Simulation summary

When Co7Al2 [P-3m1] is calculated with HSE03 (remark: doubtful), the volume per atom is 12 Å^3/atom.
When h-BN-type magnesium oxide (biaxially strained by +1.5% in the (112̄0) plane) is calculated with TPSSh, the volume per atom is 11 Å^3/atom. In experiments on unstrained MgO (Fm-3m), the volume is 9.34 Å³/atom (diffraction).
We ran DFT (LDA) on Ca2SeF2 [I4/mmm] and found that its volume per atom is 16 Å^3/atom.
When MgSi₂ [R3̄m] is calculated with DFT (LDA), the volume per atom is 19 Å^3/atom.
When Ga2Al2S2Te3Se [P1] is calculated with DFT-PBEsol, the volume per atom is 27 Å^3/atom.
When α-zirconium is calculated with EAM (force field), the volume per atom is 23 Å^3/atom. Experiment gives it a volume of 23.28 Å³/atom (diffraction).
When Sc₆As₂PSb₃ [C2/m] is calculated with DFT-PBEsol, the volume per atom is 22 Å^3/atom.
When ZrTiAs [I4/mmm] (at 10 GPa) is calculated with DFT (LDA), the volume per atom is 16 Å^3/atom.
When Be₂Zn₂TeSe₃ [Pm] (biaxially strained by +2% in the (100) plane) is calculated with PET-MAD-S 1.6 (machine-learned potential), the volume per atom is 22 Å^3/atom.
When CsVOBrCl₃ [P1] is calculated with DFT-PBEsol, the volume per atom is 28 Å^3/atom.
When MoPtAl₂ [P4/mmm] (biaxially strained by -3% in the (001) plane) is calculated with PET-MAD-S 1.6 (machine-learned potential), the volume per atom is 14 Å^3/atom.
When Ag₂Ga₂STe₃ [C2] (pressurized to 3 GPa) is calculated with DFT-PBEsol, the volume per atom is 26 Å^3/atom.
When Ta₅W₃ [P4/mmm] is calculated with PET-OMAD-S (machine-learned potential), the volume per atom is 17 Å^3/atom.
We ran mBEEF on Ba₂MgO₃ [Immm] and found that its volume per atom is 17 Å^3/atom.
When MgHfZnGa [Pmmm] is calculated with rVV10, the volume per atom is 18 Å^3/atom.
We ran r2SCAN+rVV10 on ScSbS₂F₂ [Pmn2₁] and found that its volume per atom is 20 Å^3/atom.
When lead metastannate [Cmcm] is calculated with SevenNet-0 (machine-learned potential), the volume per atom is 15 Å^3/atom. Experiment gives PbSnO3 (Fd-3m) a volume of 15.39 Å³/atom (diffraction).
We ran DFT-PBEsol on CrCoNi₂ [P4/mmm] (remark: doubtful) and found that its volume per atom is 11 Å^3/atom.
When calcium metavanadate [C2/m] (+0.5% strain applied along the [001] axis) is calculated with vdW-DF2, the volume per atom is 15 Å^3/atom.
When LiAuH2 [R-3m] is calculated with mBEEF, the volume per atom is 11 Å^3/atom.
We ran rVV10 on ZnN₂F₂ [C2/m] and found that its volume per atom is 14 Å^3/atom.
We ran vdW-DF2 on Pd8B3C [P422] and found that its volume per atom is 13 Å^3/atom.
We ran rev-vdW-DF2 on Pt2Pd2Te6SeS [Cm] and found that its volume per atom is 24 Å^3/atom.
We ran r2SCAN+D3(BJ) on In4GaAs3Sb2 [R3m] and found that its volume per atom is 30 Å^3/atom.
We ran HISS on Sn3Ge5 [P-4m2] (+0.75% biaxial strain in the (110) plane) and found that its volume per atom is 27 Å^3/atom.
We ran hybrid DFT (HSE06) on MgLaYAl [F4̄3m] and found that its volume per atom is 27 Å^3/atom.
When Ga₄N₂PAs [I4̄2m] is calculated with DFT (r2SCAN), the volume per atom is 16 Å^3/atom.
When KGaSe₂ [I4̄2d] is calculated with DFT-PBEsol, the volume per atom is 28 Å^3/atom.
We ran DFT (r2SCAN) on C54 titanium digermanide (-1.5% strain applied along the [001] axis) and found that its volume per atom is 16 Å^3/atom. Experiment gives unstrained TiGe2 (Fddd) a volume of 15.97 Å³/atom (diffraction).
We ran hybrid DFT (HSE06) on ZrTiSi [P6̄2m] and found that its volume per atom is 17 Å^3/atom.
When NaAcSbH [P-6m2] (+2% uniaxial strain along [0001]) is calculated with SevenNet-l3i5+D3(BJ) (machine-learned potential), the volume per atom is 23 Å^3/atom.
We ran PET-OMat-S (machine-learned potential) on V₂MoCr [F4̄3m] and found that its volume per atom is 13 Å^3/atom.